Calculated properties

Crystal; Space group; Case; Method; Remark; Result; experiment
Lu4Co7Ga; P-3m1; -; r2SCAN; -; volume per atom 15.2 Å3/atom; -
PtRuP8F24; Amm2; (131) surface; r2SCAN+rVV10; perhaps lowered by a distortion; surface formation energy 0.10 J m-2; -
ordered GeSe0.5S0.5; P21/m; -; the study of doping limits (r2SCAN+rVV10, against HSE06's band edges); -; n-type doping limit below the conduction band minimum 0.62 eV; -
Li15MnO8; Pm; -; HSE06; -; computed minimum direct band gap 2.72 eV; -
Ag2S; Cmcm; -; r2SCAN+rVV10; -; "D_calc 7.09 g cm⁻³; energy above the convex hull of competing phases -46 meV/atom; cohesive energy per atom 3.25 eV/atom"; "Ag2S (P21/c): cohesive energy 3.03 eV per atom (heats of formation); Ag2S (β, acanthite, P21/c): density 7.326 g/cm³"
CsRbSc4Hf6N12; P2/m; -; r2SCAN; -; volume per atom 13.1 Å3/atom; -
Na4PtOS2; Pbam; -; r2SCAN; -; computed energy band gap 1.37 eV; -
Sr2Mn2OF6; Fd-3m; -; HSE06; -; computed minimum direct band gap 4.05 eV; -
Ti9Si5Te2; P42/mcm; -; r2SCAN; -; magnetic moment per atom 0.00 Bohr magnetons per atom; -
Ta4Co8Ga3Al; P4/mmm; -; r2SCAN; -; "maximum on-site magnetic moment 1.17 μ_B; magnetization 0.45 T; absolute value of the spin polarization at EF 100 %; energy change from FM to the most stable non-FM ordering 21 meV per magnetic atom"; -
B3C17; R-3; -; r2SCAN; -; volume per atom 6.3 Å3/atom; -
Ca2NdN2Cl; P-3m1; -; vdW-DF-cx; -; "D_calc 4.43 g cm⁻³; energy above the convex hull of competing phases 11 meV/atom"; -
Hg2SnSiAs4; I-4; -; r2SCAN+rVV10; -; magnetic moment per atom 0.00 Bohr magnetons per atom; -
Sc12Co6Pb; Im-3; -; r2SCAN; -; "maximum on-site magnetic moment 0.67 μ_B; magnetization 0.01 T; absolute value of the spin polarization at EF 13 %; energy change from FM to the most stable non-FM ordering 5 meV per magnetic atom"; -
PbCdO2; C2/c; -; G0W0@r2SCAN (with r2SCAN's spin-orbit coupling added); -; "computed minimum direct band gap (G0W0+SOC) 2.61 eV; computed difference between the direct and fundamental band gaps (G0W0+SOC) 0.00 eV"; -
La3GaOS5; Pnma; -; DD-r2SCANH with spin-orbit coupling; -; computed energy band gap 2.37 eV; band gap 2.3 eV (diffuse reflectance)
ordered Ge0.125Si0.875; R-3m; -; HSE06; -; "computed minimum direct band gap 1.75 eV; computed SOC-corrected band gap 0.76 eV; D_calc 2.73 g cm⁻³; energy above the convex hull of competing phases 8 meV/atom"; -
CsCl-type IrGa; -; (100) surface; r2SCAN; -; surface formation energy 1.42 J m-2; -
CaSi4O9; P321; -; r2SCAN; -; "D_calc 3.24 g cm⁻³; energy above the convex hull of competing phases 95 meV/atom; cohesive energy per atom 6.33 eV/atom"; -
Zr3TaN4; Pm-3m; -; PBEsol; -; E_form -1.71 eV/atom; -
Nb7Ru6B8; Pm; -; r2SCAN; -; volume per atom 11.8 Å3/atom; -
CaMg2F6; P-31m; -; r2SCAN; -; E_form -3.95 eV/atom; -
Cs2Ag; P42/mnm; -; r2SCAN; -; E_form 0.11 eV/atom; -
Ce3Ni3Sb4; I-43d; (110) surface; RPBE; -; E_ads(H) from RPBE -0.59 eV; -